| crystal | space group | method | remark | result | lab value |
|---|---|---|---|---|---|
| lithium hexafluorozirconate | P-31m, no. 162 | PET-MAD, harmonic, on a structure that the potential relaxed and DFT didn't | without LO-TO splitting | highest-frequency Γ mode without LO–TO splitting 573 cm⁻¹ | - |
| CaMn2O4 | Pbcm | B3LYP | - | computed E_gap 4.2 eV | - |
| Ca2N | R-3m | r2SCANh | - | compression modulus 37 GPa | bulk modulus 45 GPa (synchrotron powder XRD in a diamond-anvil cell at room temperature) |
| spinel trinickel tetrasulfide | - | OFR2 | - | net magnetic moment μ 0.0 μ_B/atom | - |
| half-Heusler titanium cobalt antimonide | F-43m, no. 216 | PBE+U | - | elastic stiffness coefficient c33 260 GPa; elastic stiffness coefficient c44 70.1 GPa; elastic stiffness coefficient c66 70.1 GPa | - |
| X2 phase yttrium orthosilicate | - | BLYP | - | atomic volume 14 A^3/atom | volume 13.83 Å³/atom (diffraction) |
| pentaniobium trisilicide | I4/mcm, no. 140 | revPBE | - | lattice parameter a 6.624 angstrom; lattice constant c 11.966 angstrom | a = 6.57, c = 11.881 Å (tetragonal) |
| olivine lithium manganese phosphate | - | PBE | - | atomic volume 11 A^3/atom | volume 10.81 Å³/atom (diffraction) |
| dimorphite (tetraarsenic trisulfide) | Pnma, no. 62 | rVV10 | - | computed minimum direct energy gap 1.66 eV | - |
| orthorhombic cesium lead bromide | - | vdW-DF3-opt2 | it relaxed far from the starting structure | shear modulus of a randomly oriented polycrystal 6.74 GPa; orientation-averaged Young's modulus 17.9 GPa; isotropic transverse contraction ratio 0.331; elastic stiffness coefficient c11 31.9 GPa; elastic stiffness coefficient c12 13.4 GPa; elastic stiffness coefficient c13 17.3 GPa | Young's modulus 15.8 GPa |
| lawsonite (CaAl2Si2O7(OH)2·H2O) | Cmcm, no. 63 | PBE+D3 | - | formation enthalpy -2.4 eV atom⁻¹ | formation enthalpy -4859 kJ/mol for CaAl2Si2O7(OH)2(H2O) (lawsonite, 298 K) |
| zabuyelite (lithium carbonate) | - | HSEsol | - | lattice parameter a 8.258 angstrom; cell parameter along the b axis 4.939 angstrom; lattice constant c 6.122 angstrom; beta 114.27 ° | a = 8.361, b = 4.977, c = 6.196 Å (298 K, neutron powder diffraction, on the paper's own axes) |